| Crystal | Symmetry | Case | Method | Remark | Result | measured |
|---|---|---|---|---|---|---|
| CuNi4Co4Ga3O16 | P-4m2 | - | r²SCAN | - | shear elastic modulus 86 GPa; Young's modulus 227 GPa | - |
| RbScW2O8 | P2/c | - | HSE06 | - | calculated bandgap 4.72 eV | - |
| Sr2La2Mg2TaSbO12(110) slab | P1 | - | r²SCAN | may be polar | surface energy 1.48 J m⁻² | - |
| LiUO3Br | Imma | ion: O, by: vacancy, directions: 1 | r2SCAN+D4 (on a learned potential's structures, which DFT didn't relax again where its forces were small, with any size correction from that potential's own relaxations) | - | diffusion barrier of oxygen vacancies along the easiest route 0.13 eV | - |
| Hf2ZrSi2(210) slab | P4/mbm | - | r²SCAN | - | E_vac − E_F 3.88 eV | - |
| Ta33Zn7(001) slab | P21/m | - | r²SCAN | - | E_vac − E_F 3.73 eV | - |
| Na3PO3S | R3c | (01-12) surface | r²SCAN | may be polar | surface energy 0.86 J m⁻² | - |
| Pt3AsTe5 | P31m | - | r²SCAN | - | theoretical density 9.63 g cm⁻³; energy above the convex hull of competing phases 53 meV atom⁻¹; E_coh 3.88 eV/atom; density of states at the Fermi energy 0.18 per eV per atom | - |
| K2Y2Se3 | R-3m | - | r2SCAN+rVV10 | - | bulk modulus B 26 GPa | - |
| Pd9Au2Hg2InSb2 | Cmmm | - | r²SCAN | - | shear elastic modulus 30 GPa; Young's modulus 84 GPa | - |
| PbSi9O20 | I-4 | - | r²SCAN | - | E_form -2.76 eV/atom | - |
| RbBiSe2 | R-3m | - | HSE06 | - | calculated smallest direct gap 2.11 eV; bandgap calculated with spin–orbit coupling (SOC) 1.15 eV | - |
| Gd4Hf3O12 | R3 | - | r²SCAN | - | E_form -3.74 eV/atom | - |
| Al3AsP2 | Cc | - | HSE06 | - | calculated bandgap 2.16 eV | - |
| HfAu | P4/nmm | - | r²SCAN | - | atomic volume 19.3 Å³ per atom | - |
| ordered In0.5Al0.5Se | C2/c | - | derived from HSE06, and from the study of doping limits (r2SCAN, against HSE06's band edges) | - | Fermi energy range ΔE_F between the two doping limits 0.51 eV | - |
| ZnPo | F-43m | - | r2SCAN+rVV10 | - | theoretical density 7.33 g cm⁻³; energy above the convex hull of competing phases -260 meV atom⁻¹; E_coh 2.34 eV/atom | density = 7.2 g/cm³ (sphalerite) |
| RuVO2F6(100) slab | C2 | - | HSE06, as a correction to r2SCAN+rVV10 | - | IP_HSE06 9.77 eV; HSE06 electron affinity of the most stable surface 7.57 eV | - |
| BeSiAsP | Cc | - | r²SCAN | - | shear elastic modulus 70 GPa; Young's modulus 167 GPa | - |
| HfVOs | Imma | - | r²SCAN | - | bulk modulus B 230 GPa | - |
| Ba7Zn2In4Sn6Br2 | R-3m | - | r2SCAN+rVV10 | - | E_form -0.93 eV/atom | - |
| LuYO2(O2) | P21/m | - | r2SCAN+rVV10 | - | calculated bandgap 4.30 eV | - |
| KMn2F5 | Cmmm | - | r2SCAN+U | - | max. atomic moment 4.21 μ_B; saturation magnetisation μ_0M_s 0.00 T; energetic preference for ferromagnetism over the lowest-lying alternative ordering -25 meV per magnetic atom | - |
| Ca7Al4Ge6(010) slab | Cmmm | - | r²SCAN | - | surface energy 0.54 J m⁻² | - |
| RbAu(OH)4 | C2/m | - | r2SCAN+rVV10 | - | shear elastic modulus 12 GPa; Young's modulus 33 GPa | - |
| Ca2HfO4 | Pbca | - | r²SCAN | - | theoretical density 5.58 g cm⁻³; energy above the convex hull of competing phases 37 meV atom⁻¹; E_coh 6.63 eV/atom | - |
| TaC(10-10) slab | P63/mmc | - | r²SCAN | - | E_vac − E_F 3.73 eV | TaC (Fm-3m): work function = 3.93 eV (298 K) |
| ordered CuGaSe0.5S1.5 | C2 | - | HSE06 | - | calculated bandgap 1.94 eV | CuGaSe0.5S1.5 (alloy, I-42d): optical gap = 2.14 eV (absorption) |
| Mg3NiGa3 | C2/m | (20-1) surface, no spin | r²SCAN | - | E_vac − E_F 3.75 eV | - |
| YPd4HgCd(110) slab | Cmmm | - | LDA | - | E_vac − E_F 4.48 eV | - |
| CaSiN2 | P212121 | - | r²SCAN | - | atomic volume 12.3 Å³ per atom | CaSiN2 (Pbca): volume = 12.11 Å³/atom (150 K, diffraction) |
| fresnoite-type Tl2V3O8 | - | ion: Cu, by: interstitial, directions: 1 | r2SCAN+U (on a learned potential's structures, which DFT didn't relax again where its forces were small, with any size correction from that potential's own relaxations) | - | lowest energy barrier for long-range migration of interstitial Cu 0.8 eV | - |